First-principles data

monoclinic HgZn2Te3 (space group C2, monoclinic)
functional: LDA
volume: 26.0 Å³ per atom

CuAu-ordered GaAlN2 (space group P-4m2), at 10 GPa
functional: HSE06
calculated smallest direct gap: 4.557 eV

NiCuIn4 (space group P4/mmm)
functional: r2SCAN+rVV10
density of states within about 0.2 eV of the Fermi level: 0.334 states/eV per atom

trigonal MgCd7Te8 (space group P3m1, trigonal)
functional: r²SCAN
energy of formation: -0.62 eV per atom

orthorhombic Zn5STe4 (space group Imm2, orthorhombic)
functional: PET-OMAD-S (machine-learned potential)
shear modulus (Hill average): 24.63 GPa
Young's modulus (Hill average): 63.80 GPa
Poisson's ratio (Hill average): 0.295
longitudinal speed of sound in a polycrystal: 3.910 km/s
transverse speed of sound in a polycrystal: 2.107 km/s
elastic Debye temperature: 236.3 K

tetragonal CuAl7 (space group P4/mmm, tetragonal), keeping the AgAl7 lattice
functional: HSE06
remark: doubtful
density of states within about 0.2 eV of the Fermi level: 0.329 states/eV per atom

monoclinic AlBiO2 (space group C2/m, monoclinic)
functional: PBEsol
energy of formation: -1.94 eV per atom

rhombohedral YAlO3 (space group R-3c, rhombohedral), -1.2% biaxial strain parallel to (0001)
functional: HSE06+BSE
refractive index at 589 nm with excitons: 2.080
experiment: unstrained YAlO3 (Pnma): refractive index = 1.95 (single crystal, at 370 nm, Ce-activated)

ScMoV4 (space group F-43m)
functional: LDA
energy of formation: 0.11 eV per atom

monoclinic LuH2Se2Cl (space group P21/m, monoclinic)
functional: PBEsol
energy of formation: -0.98 eV per atom

trigonal NaInSe2 (space group P-3m1, trigonal), -1% biaxial strain parallel to (0001)
functional: r²SCAN
lowest optical phonon at the zone centre (negative if imaginary): 103.4 cm⁻¹
mean electronic relative permittivity: 6.509
long-wavelength refractive index (mean over directions): 2.551

monoclinic InAlBP3 (space group Cm, monoclinic)
functional: PBEsol
bulk modulus: 94 GPa

Co2CrTe4 (space group P-42m)
functional: vdW-DF-cx
remark: not the ground state
net moment: 0.26 μB per atom

tetragonal Hf2Sn (space group I4/mcm, tetragonal)
functional: r²SCAN
density: 11.93 g/cm³
mean distance to the nearest neighbour: 2.872 Å
lattice constant a: 6.886 Å
lattice constant c: 5.587 Å
mean distance from the Sn site to its 10 nearest neighbours: 2.937 Å

Sr2PbO4-type Cd2SnO4
functional: PBEsol+D3
volume: 12.7 Å³ per atom
experiment: volume = 12.51 Å³/atom (diffraction)

monoclinic RbBaBO3 (space group C2/m, monoclinic)
functional: PBEsol
remark: doubtful
hole mass (harmonic mean over directions): 3.923 m_e

Ti3Mg2 (space group R-3m), -0.8% biaxial strain in the (0001) plane
functional: MACE-MPA-0 (machine-learned potential)
energy relative to the unstrained cell: 1.014 meV/atom
mean in-plane stress, positive in tension: -1.096 GPa

B4 MgSe, +1% biaxial strain parallel to (0001)
functional: r2SCAN+D3(BJ)-ATM
remark: without LO-TO splitting
top optical phonon: 294 cm⁻¹

CuCrSe2 (space group R3m)
functional: LDA
net moment: 0.75 μB per atom

orthorhombic CdHg4STe4 (space group Imm2, orthorhombic)
functional: PET-MAD-S 1.6 (machine-learned potential)
energy of formation: -0.29 eV per atom

trigonal RbNaZn2As2 (space group P-3m1, trigonal), keeping the RbNaZn2P2 lattice
functional: HSE06
mean distance to the nearest neighbour: 2.686 Å
mean distance from the As site to its 3 nearest neighbours: 2.355 Å

orthorhombic Sr3SiO (space group Imma, orthorhombic)
functional: r²SCAN
hole mass (harmonic mean over directions): 0.136 m_e

trigonal CaZn2S2Te (space group P3m1, trigonal)
functional: PET-MAD-S 1.6+D3(BJ) (machine-learned potential)
energy of formation: -1.18 eV per atom

monoclinic Al4SbP3 (space group P21, monoclinic)
functional: HISS
volume: 20.4 Å³ per atom